Computed values

PBE+U run on hexagonal CrH (remark: in its own antiferromagnetic order) finished: magnetic moment per atom = 0.00 μB/atom
AM05 run on K3GdF6 (space group P21/c) finished: magnetic moment per atom = 0.70 μB/atom
HSE06 hybrid DFT run on 2-MnP4 finished: magnetic moment per atom = 0.00 μB/atom
GGA-PBE run on B2 YRh (space group Pm-3m) finished: magnetic moment per atom = 0.00 μB/atom
r²SCAN+D3 run on trirutile CoTa2O6 (remark: in its own antiferromagnetic order) finished: magnetic moment per atom = 0.00 μB/atom
AM05 run on Heusler Co2TiAl finished: magnetic moment per atom = 0.22 μB/atom; vs measured: net moment = 0.185 μB/atom
PBE+D3 run on o-LuFeO3 (remark: in its own antiferromagnetic order) finished: magnetic moment per atom = 0.00 μB/atom; vs measured: saturation moment per atom = 0.0108 μB (orthoferrite, in a saturating field, weak ferromagnetic moment of canted antiferromagnet)
MS2 run on Cr2GaC (space group P63/mmc) (remark: in its own antiferromagnetic order) finished: magnetic moment per atom = 0.00 μB/atom